First-principles data

Within LDA, 4H-C (+0.8% uniaxial strain along [0001]) is found to have an average high-frequency dielectric constant of 5.794, a directionally averaged long-wavelength refractive index of 2.407 and a linear birefringence (e-ray index minus o-ray index) of 0.064. When unstrained C (diamond, Fd-3m) is measured, the electronic permittivity is 5.66 and the refractive index is 2.42 (visible light). When unstrained C (graphite, P63/mmc) is measured, the size of the birefringence is 0.5 (single crystal).

Within PBE, hexagonal GeHfO4 [#186] is found to have an average high-frequency dielectric constant of 2.296, a directionally averaged long-wavelength refractive index of 1.515 and a linear birefringence (e-ray index minus o-ray index) of 0.002.

orthorhombic CsCaI2Br [#47] (-1% biaxial strain in the (001) plane) was studied in PBEsol, where its average high-frequency dielectric constant equals 3.568.

Within PBEsol+D3(BJ), cubic Al4SbAs3 [#215] (remark: doubtful) is found to have an average high-frequency dielectric constant of 10.44 and a directionally averaged long-wavelength refractive index of 3.232.

NaLiTa2S6 [R3] was studied in PBE (remark: doubtful), where its average high-frequency dielectric constant equals 12.59 and its directionally averaged long-wavelength refractive index equals 3.548.

Within PBEsol, rhombohedral ZrSiC2 [#160] (remark: doubtful) is found to have an average high-frequency dielectric constant of 14.77 and a directionally averaged long-wavelength refractive index of 3.843.

Within PBE+D3(BJ), 3C-SiC (+0.5% biaxial strain in the (001) plane) is found to have an average high-frequency dielectric constant of 6.963, a directionally averaged long-wavelength refractive index of 2.639 and a linear birefringence (e-ray index minus o-ray index) of -0.006. Measurements on unstrained SiC (F-43m) find an electronic permittivity of 6.52. Measurements on unstrained SiC (hexagonal (synthetic moissanite), P63mc) find a size of the birefringence of 0.043 (single crystal, at 589 nm). Measurements on unstrained SiC (β (zincblende), F-43m) find a refractive index of 2.63 (at 671 nm, lithium light).

wurtzite ZnTe was studied in PBE (remark: doubtful), where its average high-frequency dielectric constant equals 8.784 and its directionally averaged long-wavelength refractive index equals 2.964. Experimentally, ZnTe (F-43m) has an electronic permittivity of 7.28 (300 K). Experimentally, ZnTe (zincblende, F-43m) has a refractive index of 2.72 (at 2870 nm).